Calculated properties

Zn2Si2P3Sb (C2) | r2SCAN meta-GGA | cell volume per atom 20.8 Å^3/atom
Li₅CuO₄ (lithium copper oxide) (C2/m, #12), -0.5% biaxial strain in the (100) plane | DFT (PBEsol) | E_strained − E_unstrained 0.232 meV atom⁻¹ | avg. in-plane stress (+ = tension) -0.801 GPa
Sr-Mg-Cu-Hg compound SrMgCu₂Hg₂ (P3̄m1, #164) | r²SCAN+SOC | computed band-gap energy 0.00 eV
InGaAlAs₃ (indium gallium aluminum arsenide) (Imm2, #44) | DFT-LDA | cell volume per atom 23.9 Å^3/atom
SnS₂ (tin sulfide) (R3̄m, #166) | r²SCAN+D3(BJ) (remark: without LO-TO splitting) | highest Γ-point phonon frequency 362 cm^-1 [experiment: SnS2 (P-3m1): highest zone-centre phonon = 339 cm⁻¹ (single crystal, room-temperature far-infrared reflectivity)]
Ga₂BP₃ (I4̄m2, #119) | WC | computed lowest direct band-gap energy E_dir 0.577 eV
Mg7HgO8 (Pmmm) | r2SCAN meta-GGA (remark: without LO-TO splitting) | highest Γ-point phonon frequency 639 cm^-1
Ca-Cu-Ga compound CaCu₂Ga₃ (P6/mmm, #191) | HISS | computed band-gap energy 0.00 eV
Mg-Zr-Ir-Co compound MgZrIrCo (F4̄3m, #216) | DFT (PBEsol) | lowest optical-branch frequency at the BZ center (negative for an imaginary mode) 168.9 cm^-1
SnGe₃Si₆ (R3m, #160) | AM05 (remark: doubtful: the gap is so narrow that the bands may be crossed or inverted) | computed band-gap energy 0.12 eV
rutile TaO2 (P42/mnm) | r2SCAN meta-GGA | cell volume per atom 11.7 Å^3/atom [experiment: TaO2 (I41/a): volume = 11.31 Å³/atom (diffraction)]
PbCl₂ (lead chloride) (P2₁/m, #11), +1.5% biaxial strain in the (100) plane, other dimensions held | HSE06 hybrid DFT | lowest optical-branch frequency at the BZ center (negative for an imaginary mode) 29.47 cm^-1
Ag-Ga compound Ag₃Ga (P6̄m2, #187) | r2SCAN meta-GGA | Debye temperature from elastic constants 227.7 K
Ba₃CuN₂O (P4/mmm, #123) | HSE06 hybrid DFT | ΔE_f -0.87 eV atom⁻¹
pyrite-type GeO₂ | DFT (PBEsol) | highest Γ-point phonon frequency of the simulation cell 684.8 cm^-1
MnPt2Ni2 (C2/m) | DFT (PBEsol) | cell volume per atom 12.9 Å^3/atom
PtSn₃S₇Se (R3m, #160) | DFT-LDA (remark: doubtful: it includes the strain energy of another functional's geometry) | ΔE_f -0.54 eV atom⁻¹
CaAcGaO₄ (calcium actinium gallium oxide) (I4mm, #107), on the lattice of SrAcGaO4 | r²SCAN+D3(BJ) | static dielectric constant κ 43.0
InSn (P4/mmm), at 2 GPa | rMS-RPBEl | cell volume per atom 25.8 Å^3/atom
HgTe (F-43m) | SG4 | cell volume per atom 34.6 Å^3/atom [experiment: volume = 33.70 Å³/atom (diffraction)]
Mg₃CdS₄ (magnesium cadmium sulfide) (R3̄m, #166) | DFT (PBEsol) | static dielectric constant κ 18.0
TiIrRhIn (I-4m2), +1% biaxial strain in the (001) plane, other dimensions held | r2SCAN meta-GGA | DOS near E_F (about ±0.2 eV) 0.292 states/eV per atom | mean Fermi velocity ⟨v_F⟩ 6.299 10⁵ m/s | E_strained − E_unstrained 4.320 meV atom⁻¹ | avg. in-plane stress (+ = tension) 4.370 GPa
Au3GeBi2 (I4/mmm) | SevenNet-0 (machine-learned potential) (remark: doubtful: it relaxed to a cell whose proportions differ from the given one's by over 8%; without LO-TO splitting) | highest Γ-point phonon frequency 200 cm^-1
TiS₂Br₂ (C2/m, #12) | r²SCAN+D3(BJ) | cell volume per atom 24.0 Å^3/atom